Calculated properties

Ca substituting for Mg in MgFeBi2O6 [R3] (1 in 4) was studied in r2SCAN+rVV10, where its density of states within about 0.4 eV of the Fermi energy equals 0.113 states/eV per atom, its spin polarization ratio near the Fermi energy equals 91.65 %, its net spin magnetisation per cell equals 16 Bohr magnetons and its highest spin magnetic moment among all atomic sites equals 3.455 Bohr magnetons.
Within LDA, the (100) Mo2CoB2 surface [Immm, orthorhombic] (6.3 Å slab) is found to have a density of states within about 0.2 eV of the Fermi energy of 0.673 states/eV per atom.
Within MN12-SX, Ca2Pd3Ag [R-3m, rhombohedral] is found to have a density of states within about 0.4 eV of the Fermi energy of 0.297 states/eV per atom.
A neutral Ga-site vacancy (site 5 of 8) in Ga8TeSe5S2 [Pm, monoclinic] (32-atom simulation cell, with respect to the elemental phases) was studied in PET-MAD-S 1.6+D3(BJ) (machine-learned potential), where its formation energy E_f equals 2.36 eV.
Within LAK, a S dopant on an O site (site 1 of 3) in Mg3V2O8 (magnesium orthovanadate) [Cmce, orthorhombic] (1 of 16 replaced) (remark: doubtful: it includes the strain energy of another functional's geometry) is found to have a substitutional energy of 4.39 eV.
the (001) BaAuGa surface [P213, cubic] (6.9 Å slab) was studied in HSE06 (remark: doubtful: it includes the strain energy of another functional's geometry), where its surface energy equals 0.71 J m⁻².
Within MVS, a Br dopant on a Se site (next to 1 Mo and 2 Re) in a sheet of TaMoReSe6 (1 of 18 replaced) is found to have a net spin magnetisation per cell of 1 Bohr magnetons and a highest spin magnetic moment among all atomic sites of 0.459 Bohr magnetons.
the (0001) PdNi2Sn4 surface [R-3m, rhombohedral] (8.9 Å slab) was studied in PBEsol, where its calculated band gap equals 0.00 eV.
Within PBEsol, a Pt dopant on a Fe site (site 4 of 4) in Fe7Co5Ni2 [P4/mmm, tetragonal] (14.3% Pt-doped) is found to have a density of states within about 0.4 eV of the Fermi energy of 0.904 states/eV per atom, a spin polarization ratio near the Fermi energy of -58.76 %, a net spin magnetisation per cell of 26.8 Bohr magnetons and a highest spin magnetic moment among all atomic sites of 2.795 Bohr magnetons.
Within SevenNet-0 (machine-learned potential), neutral antisite As on the Cu sublattice (9-fold site) in CaCu8As4 [I4/m, tetragonal] (26-atom simulation cell, with respect to the elemental phases) is found to have a formation energy E_f of 1.04 eV.
Within r2SCAN+SOC, the (10-10) TiPdAl surface [P63/mmc, hexagonal] (15.4 Å slab) (remark: doubtful: it includes the strain energy of another functional's geometry) is found to have a surface energy of 2.06 J m⁻².
TiVSi [P4/nmm, tetragonal] was studied in optB86b-vdW, where its calculated band gap equals 0.00 eV.
Within HSE06, YRh2Sn [I4/mmm, tetragonal] is found to have a density of states within about 0.4 eV of the Fermi energy of 0.282 states/eV per atom.
Within HSE06, a P dopant on an Al site in MgAl2O4 (magnesium aluminum oxide) [I41/amd, tetragonal] (1 of 8 replaced) is found to have a calculated max. energy gap near EF of 3.731 eV and a calculated E_LUMO − E_HOMO of 3.731 eV.
Within r²SCAN, CuCN2 (copper(II) carbodiimide) [Cmcm, orthorhombic] is found to have an a-axis lattice constant of 2.959 Å, a lattice parameter b of 6.264 Å, a c-axis lattice parameter of 9.403 Å, a calculated density of 3.947 g/cm3, an avg. NN distance rNN of 1.421 Å and a min. internuclear distance of 1.230 Å. In experiments on it, a = 2.992, b = 6.178, c = 9.4 Å (diffraction, on the paper's own axes).
Within PBEsol, As substituting for Se in MgCd3SeTe3 [Amm2] (1 in 4) is found to have a substitutional energy of 1.87 eV.